DFT results

* monoclinic ordered Mg<sub>0.75</sub>Zn<sub>0.25</sub>SiO<sub>3</sub> (C2, No. 5): SevenNet-0 (machine-learned potential) cell volume per atom 14.4 Å^3/atom
* wurtzite InP (P6<sub>3</sub>mc, No. 186): PBEsol cell volume per atom 25.3 Å^3/atom [lab value: InP (F-43m): volume 25.41 Å³/atom (diffraction)]
* rhombohedral Al<sub>4</sub>BAs<sub>5</sub> (R3m, No. 160): GFN1-xTB (tight binding) cell volume per atom 20.0 Å^3/atom
* orthorhombic SnCd<sub>4</sub>S<sub>5</sub> (Imm2, No. 44): MACE-MPA-0+D3(BJ) (machine-learned potential) cell volume per atom 26.9 Å^3/atom